Calculated properties

* LiFeF4 (I41md): HSE site magnetic moment (max.) 4.06 μB, saturation magnetic polarisation J_s 0.00 T, E(lowest non-FM order) − E(FM) -41 meV per magnetic atom
* Li2VO2F (lithium vanadium oxyfluoride) (C2/m), transition: Néel: r2SCAN linear response, mean field molecular-field Néel point from a linear-response calculation 519 K
* Zn3SnO2N2 (Pm): TASK calculated min. direct gap minus E_g (TASK mGGA) 0.00 eV
* MgCdTe2 (I-42d): r²SCAN ρ_calc 4.72 g/cc, energy relative to the most stable decomposition products 2 meV per atom, cohesive energy 2.64 eV atom⁻¹
* Ba3BeO3Te (P63/mmc): GGA-PBE ρ_calc 4.76 g/cc, energy relative to the most stable decomposition products 0 meV per atom, cohesive energy 5.07 eV atom⁻¹
* Ba5Sn3 (I4/mcm), no spin: r²SCAN volume per atom 44 Å3/atom [experiment: Ba5Sn3 (I4/mcm): volume = 42.66 Å³/atom (diffraction)]
* Ti3TaNb6 (P4mm): GGA-PBE total magnetic moment per atom 0.0 Bohr magnetons per atom
* LiCuS (P4/nmm): r2SCAN+rVV10 ρ_calc 3.31 g/cc, energy relative to the most stable decomposition products 239 meV per atom, cohesive energy 3.57 eV atom⁻¹
* Y2Mg2Ru (I4/mmm): r²SCAN volume per atom 24 Å3/atom
* Ca2LuF7 (Cmme): r²SCAN total magnetic moment per atom 0.0 Bohr magnetons per atom
* Na2TiO3 (C2/c): r²SCAN ρ_calc 3.60 g/cc, energy relative to the most stable decomposition products 6 meV per atom, cohesive energy 5.22 eV atom⁻¹ [experiment: Na2TiO3 (phase not stated): density = 3.19 g/cm³]
* CdB2O4 (C2/c): r²SCAN elastic shear modulus 30 GPa, Young's modulus (Y) 82 GPa
* βII-lithium iron silicate: r²SCAN site magnetic moment (max.) 3.26 μB, saturation magnetic polarisation J_s 0.00 T, E(lowest non-FM order) − E(FM) -6 meV per magnetic atom
* NaLaTc2O6 (Pmn21): r2SCAN+rVV10 E_f -2.3 eV atom⁻¹
* BiCuO2 (P21/m): optB86b-vdW E_f -1.0 eV atom⁻¹
* CaSiO3 (Imma): r²SCAN ρ_calc 4.24 g/cc, energy relative to the most stable decomposition products 194 meV per atom, cohesive energy 6.14 eV atom⁻¹ [experiment: CaSiO3 (wollastonite, P-1): density = 2.85 g/cm³ (given as specific gravity)]
* YPdIn (Pnma): GGA-PBE E_f -0.8 eV atom⁻¹
* Gd2Pb (P63/mmc): GGA-PBE site magnetic moment (max.) 7.53 μB, saturation magnetic polarisation J_s 2.04 T, absolute spin polarisation at the Fermi level 0.0 %, E(lowest non-FM order) − E(FM) 33 meV per magnetic atom
* EuGdCuTe3 (Cmcm): GGA-PBE volume per atom 30 Å3/atom
* Pd7Se2 (P21/c): GGA-PBE E_f -0.2 eV atom⁻¹
* CsNaAs2O6 (P1): HSE calculated band gap E_g 5.3 eV
* CoBC4N4 (P42/mcm): r²SCAN volume per atom 14 Å3/atom
* SbC2F3 (Pm): r2SCAN+rVV10 E_f -1.6 eV atom⁻¹
* NaBeAs (P-6m2): r2SCAN+rVV10 ρ_calc 3.15 g/cc, cohesive energy 3.19 eV atom⁻¹ [experiment: NaBeAs (Ni2In type, P63/mmc): density = 3.16 g/cm³ (directly measured density)]